orthorhombic MgSi₂O₅ (Pbcn); r2SCAN meta-GGA; volume: 11.9 Å³ per atom
rhombohedral BeAlPTe (R3m); r2SCAN meta-GGA; volume: 21.6 Å³ per atom
hexagonal Ba₃SnO (barium tin oxide) (P6₃/mmc); r2SCAN+rVV10; volume: 32.2 Å³ per atom [expt.: Ba3SnO (Pm-3m): volume 32.34 Å³/atom (diffraction)]
La₃Sc₂Ga₃O₁₂ garnet; GGA-PBEsol; volume: 13.1 Å³ per atom
tetragonal NaNbSb (sodium niobium antimonide) (P4/nmm); r2SCAN+rVV10; volume: 23.4 Å³ per atom
wurtzite CdO (P63mc); r2SCAN meta-GGA; volume: 16.2 Å³ per atom [expt.: CdO (Fm-3m): volume 12.94 Å³/atom (diffraction)]
Ti3Nb2WO14 (P21/m); r2SCAN+rVV10; volume: 12.3 Å³ per atom
monoclinic HfTaO₃N (P2₁/c); HSE06 hybrid DFT; volume: 11.1 Å³ per atom
hexagonal Ho-Er-Os compound HoErOs₄ (P6₃mc); r2SCAN+rVV10; volume: 17.4 Å³ per atom
Sc2(CN2)3 (P63/mcm); r2SCAN meta-GGA; volume: 13.9 Å³ per atom
ZrW2N4 (Pbcn); r2SCAN meta-GGA; volume: 11.4 Å³ per atom
rhombohedral PbSiF₆ (R-3m); r2SCAN+rVV10; volume: 11.8 Å³ per atom
In3AsTe3 (Cm); r2SCANh; volume: 34.2 Å³ per atom
wollastonite-type CaGeO₃; r2SCAN meta-GGA; volume: 14.5 Å³ per atom [expt.: volume 14.31 Å³/atom (diffraction)]
monoclinic NbReO₆ (niobium rhenium oxide) (P2₁/m); r2SCAN+rVV10; volume: 13.2 Å³ per atom
Ge2Si (Imma); r2SCAN meta-GGA; volume: 21.8 Å³ per atom